First-principles data

With DFT (PBEsol), we obtain for Mg<sub>3</sub>ZrAu<sub>4</sub> intermetallic in Im-3m a volume of 18 Å³/atom.
With DFT (r2SCAN), we obtain for Ag<sub>2</sub>Ba<sub>2</sub>S<sub>2</sub>Se in C2/m a volume of 29 Å³/atom.
With vdW-DF-cx, we obtain for ZnCaPN in P4/nmm a volume of 15 Å³/atom.
Calculations on Y<sub>2</sub>IrNi<sub>3</sub> intermetallic in R-3m with DFT (PBEsol) yield a volume of 15 Å³/atom.
Calculations on Al2B4AsP3Sb2 in Cm with DFT (PBEsol) yield a volume of 17 Å³/atom.
With hybrid DFT (HSE06), we obtain for lanthanum yttriate in R-3 a volume of 16 Å³/atom.
Calculations on SrZnSb (strontium zinc antimonide) in C2/m with DFT (PBEsol) yield a volume of 29 Å³/atom.
With PET-MAD-S 1.6 (machine-learned potential), we obtain for SnPbAg<sub>2</sub>S<sub>2</sub>Se<sub>2</sub> in C2 a volume of 26 Å³/atom.
Calculations on Ca2CuN2 in I4/mmm with PET-MAD-S 1.6 (machine-learned potential) yield a volume of 15 Å³/atom.
Calculations on Hf<sub>6</sub>N<sub>2</sub>O in P-31m with rev-vdW-DF2 yield a volume of 15 Å³/atom.
With DFT (r2SCAN), we obtain for zinc monoxide in I4/m a volume of 14 Å³/atom. In the lab, ZnO (P63mc) shows a volume of 11.80 Å³/atom (diffraction).
With DFT (LDA), we obtain for SrCuZn2Ga in Imm2 a volume of 18 Å³/atom.
Calculations on Cu2Te in P63/mmc with hybrid DFT (HSE06) yield a volume of 20 Å³/atom.
With HISS+SOC, we obtain for BaGeP<sub>2</sub>S<sub>8</sub> in C2/m a volume of 23 Å³/atom.
With DFT (LDA), we obtain for ScPd<sub>2</sub>Cu intermetallic in P4/mmm a volume of 14 Å³/atom.
Calculations on Ti<sub>2</sub>MoB<sub>6</sub> (titanium molybdenum boride) in P6/mmm with DFT (PBEsol) yield a volume of 8 Å³/atom.
Calculations on dicadmium stannate in C2/m with DFT (r2SCAN) yield a volume of 13 Å³/atom. Experimentally, Cd2SnO4 (Pbam) has a volume of 12.51 Å³/atom (diffraction).
Calculations on VCa<sub>2</sub>AsO<sub>7</sub> in Cm (uniaxially strained by +1% along [100]) with DFT (PBEsol) yield a volume of 14 Å³/atom.
With PET-OMAD-S (machine-learned potential), we obtain for V6Mo3W in Amm2 a volume of 14 Å³/atom.
Calculations on NaSbSe<sub>2</sub> in R-3m (biaxially strained by -1.5% in the (11-20) plane) with Hartree-Fock yield a volume of 27 Å³/atom.
With r2SCAN+SOC, we obtain for ZrNi<sub>6</sub>Al intermetallic in P4/mmm (under 4 GPa) a volume of 12 Å³/atom.
Calculations on Y<sub>2</sub>FeZnC (yttrium iron zinc carbide) in P4/mmm (uniaxially strained by +1.2% along [110]) with DFT (PBEsol) yield a volume of 17 Å³/atom.
Calculations on MgTiCuZn intermetallic in F-43m (under 15 GPa) with DFT (PBEsol) yield a volume of 13 Å³/atom.
Calculations on Ge<sub>5</sub>Si<sub>3</sub> in R3m (uniaxially strained by +2.4% along [11-20]) with PET-OMAD-S (machine-learned potential) yield a volume of 22 Å³/atom.